First-principles data

Within HSE06, TaCa2O4 (space group I4/mmm, No. 139) (at 2 GPa) is found to have a calculated band gap of 0.00 eV.
Within HSE06, Al3Pd2La (space group P6/mmm, No. 191) is found to have a calculated band gap of 0.00 eV. Experimentally, Al3Pd2La (P6/mmm) has a band gap of 0 eV (a metal, no gap).